Calculated properties

At the rSCAN level, cubic SrSnO3 (space group Pm-3m, #221) (at 10 GPa) shows a calculated band gap of 3.08 eV. Experiment gives SrSnO3 (Pnma) at ambient pressure a band gap of 4.1 eV.

According to mBEEF, tetragonal Cs2K2Mg4SbAs3 (space group I4mm, #107) (-1.5% biaxial strain in the (001) plane) has a calculated band gap of 1.52 eV.

At the optB86b-vdW level, thortveitite-type Sc2Ge2O7 shows a calculated band gap of 4.48 eV.

At the HSE06 level, orthorhombic SrCaHf2O6 (space group Imm2, #44) shows a calculated band gap of 5.76 eV.

At the B1WC level, triclinic Ca2Al7GaO14 (space group P1, #1) shows a calculated band gap of 5.40 eV.

According to DD-PBE0, trigonal InAl2PAs2 (space group P3m1, #156) (-1% uniaxial strain along [0001]) has a calculated band gap of 1.50 eV.

According to r2SCAN+D3(BJ), In3Ga3S3Te2Se (space group P31m) has a calculated band gap of 0.70 eV.

At the HSE06 level, rhombohedral KLiAg3NBr2 (space group R3m, #160) shows a calculated band gap of 0.00 eV.

At the sX-LDA level, monoclinic Sc2Br4ICl (space group Cm, #8) shows a calculated band gap of 3.44 eV.

At the PBE0-1/3 level, orthorhombic SnSi2C3 (space group Imm2, #44) shows a calculated band gap of 3.12 eV.

According to HSE06+D3, orthorhombic H5NBr2 (space group Imm2, #44) (at 2 GPa) has a calculated band gap of 5.93 eV.

According to PBEsol, monoclinic Sr6InGa2Si3 (space group C2, #5) has a calculated band gap of 0.00 eV.